Calculated properties

potassium sodium tin fluoride (KNaSnF6) [P312, #149], using the KNaTiF6 cell parameters by r²SCAN -> static dielectric constant 4.8
Li2MgSiSe3S [P1] by GGA-PBEsol -> static dielectric constant 7.4
Sc6InN7 [R-3] by GGA-PBEsol -> static dielectric constant 45.9
barium zirconium lead oxide (Ba3Zr2PbO9) [P-3m1, #164], -2.25% isotropic strain within the (0001) plane by r²SCAN -> static dielectric constant 36.8
cesium cadmium sulfide (Cs2CdS2) [Ibam, #72] by r²SCAN -> static dielectric constant 8.7
Ga3AlZn4P4O4 [P1, #1] by r²SCAN -> static dielectric constant 12.1
calcium magnesium selenide (CaMg5Se6) [C2/m, #12], P = 8 GPa by GGA-PBEsol -> static dielectric constant 12.9
PbBiVO5 [P-1], -1.5% uniaxial strain along [001], other dimensions held by GGA-PBEsol -> static dielectric constant 24.1
TiSiO4 [I41/a, #88] by r²SCAN -> static dielectric constant 21.2 [measured: Ti0.5Si0.5O2 (alloy): static permittivity 23 (sol-gel film calcined at 600 C, 0.5 kHz to 13 MHz, approximate)]
calcium cadmium antimonide (CaCd2Sb2) [P-3m1, #164], P = 6 GPa by r²SCAN (remark: doubtful) -> static dielectric constant 18.9
Ba2LaTaO6 [R-3], -3% biaxial strain in the (0001) plane by r2SCAN+D3(BJ)-ATM -> static dielectric constant 51.9 [measured: unstrained Ba(La0.5Ta0.5)O3 (alloy): static permittivity 27.1 (ceramic, at 8.7 GHz)]
rhombohedral LaAlO3 [R-3c], -4.5% biaxial strain in the (0001) plane, other dimensions held by GGA-PBEsol -> static dielectric constant 21.9 [measured: unstrained LaAlO3 (perovskite, R-3c): static permittivity 24 (300 K, length-dependent impedance measurement)]